Task: estimate the r²SCAN+rVV10 result for MnGa₃₁Sb₂₄As₈ [Cm].
Answer: cell volume per atom 26.9 Å^3/atom

Q: What does DFT-r2SCAN give for RhSi2O(PO4)3 [P321]?
A: The cell volume per atom is 13.2 Å^3/atom.

Q: What does DFT-r2SCAN give for SrCa₂WN₄ [Pbca]?
A: The cell volume per atom is 16.7 Å^3/atom.
As measured, SrCa2WN4 (Pbca) has a volume of 16.82 Å³/atom (diffraction).

Q: What does DFT-r2SCAN give for Ho₈PdCu₈Pb₇ [Fmm2]?
A: The cell volume per atom is 21.7 Å^3/atom.

Task: estimate the DFT-r2SCAN result for Lu2Ni2GaGe3 [Immm].
Answer: cell volume per atom 16.8 Å^3/atom

Q: What does DFT-r2SCAN give for NaTmMo₂O₈ [P4/nnc]?
A: The cell volume per atom is 12.5 Å^3/atom.

Task: estimate the HSEsol result for Ag₈Mg₁₆Al₇AsTe₃₂ [I4̄2m].
Answer: cell volume per atom 31.6 Å^3/atom

Q: What does r²SCAN+rVV10 give for YSiTe₃ [P3̄1m]?
A: The cell volume per atom is 33.3 Å^3/atom.

Q: What does r²SCAN+rVV10 give for Sr₃Zn₂Sb₄ [C2/m]?
A: The cell volume per atom is 29.6 Å^3/atom.

Q: What does DFT-r2SCAN give for Pr2Ni7 [R-3m]?
A: The cell volume per atom is 14.6 Å^3/atom.

Task: estimate the r²SCAN+rVV10 result for ZnAs₂ [I4₁22].
Answer: cell volume per atom 21.1 Å^3/atom
As measured, ZnAs2 (P21/c) has a volume of 23.29 Å³/atom (diffraction).

Q: What does B3LYP give for TlAu₃₁S₁₆ [R3̄m]?
A: The cell volume per atom is 26.9 Å^3/atom.

Q: What does DFT-HSE06 give for MgSn₂O₅ [Cmcm]?
A: The cell volume per atom is 12.9 Å^3/atom.

Q: What does DFT-r2SCAN give for Sc₆Sb₅Se [C2/m]?
A: The cell volume per atom is 24.6 Å^3/atom.

Task: estimate the DFT-r2SCAN result for Ag₂CuSbTe₄ [I4̄2m].
Answer: cell volume per atom 31.3 Å^3/atom

Q: What does DFT-r2SCAN give for NbPd₅Ag₂ [I4/mmm]?
A: The cell volume per atom is 15.7 Å^3/atom.

Task: estimate the r²SCAN+rVV10 result for CeCoSb₂ [P4/nmm].
Answer: cell volume per atom 22.9 Å^3/atom

Q: What does DFT-HSE06 give for Mg(NO₃)₂ [Pa3̄]?
A: The cell volume per atom is 12.2 Å^3/atom.

Task: estimate the r²SCAN+rVV10 result for YPt2Sn [P63/mmc].
Answer: cell volume per atom 19.9 Å^3/atom

Task: estimate the DFT-r2SCAN result for Ac₂O₃ [Ia3̄].
Answer: cell volume per atom 20.6 Å^3/atom
Measurements on Ac2O3 (P-3m1) find a volume of 18.16 Å³/atom (diffraction).

Q: What does DFT-r2SCAN give for KDy₃S₄ [P6₃/mmc]?
A: The cell volume per atom is 23.1 Å^3/atom.

Q: What does DFT-r2SCAN give for Sc₂AgS [Cmcm]?
A: The cell volume per atom is 19.3 Å^3/atom.

Task: estimate the DFT-r2SCAN result for MgNb2O6 [C2/m].
Answer: cell volume per atom 12.4 Å^3/atom
In experiments on MgNb2O6 (Pbcn), the volume is 11.31 Å³/atom (diffraction).

Task: estimate the r²SCAN+rVV10 result for Ga(IO3)3 [P63].
Answer: cell volume per atom 14.2 Å^3/atom
In the lab, it shows a volume of 14.56 Å³/atom (290 K, diffraction).

Q: What does DFT-r2SCAN give for NbCuGe [P4/nmm]?
A: The cell volume per atom is 14.7 Å^3/atom.

Q: What does r²SCAN+rVV10 give for Sc₂Te₃ [Fddd]?
A: The cell volume per atom is 29.7 Å^3/atom.
Experimentally, it has a volume of 29.41 Å³/atom (298 K, diffraction).

Task: estimate the r²SCAN+rVV10 result for CuB₂C₈N₈ [C2/m].
Answer: cell volume per atom 14.7 Å^3/atom

Task: estimate the r²SCAN+rVV10 result for In₃SbS₂ [Cc].
Answer: cell volume per atom 28.1 Å^3/atom

Task: estimate the r²SCAN+rVV10 result for Pr₅CoSb₂ [Pnma].
Answer: cell volume per atom 29.5 Å^3/atom

Q: What does DFT-r2SCAN give for La₂Pt₄In₃ [C2/m]?
A: The cell volume per atom is 23.6 Å^3/atom.

Q: What does DFT-r2SCAN give for PbBiO(PO₄) [P1̄]?
A: The cell volume per atom is 15.3 Å^3/atom.

Task: estimate the r²SCAN+rVV10 result for Bi24NbSb7Te48 [P1].
Answer: cell volume per atom 35.6 Å^3/atom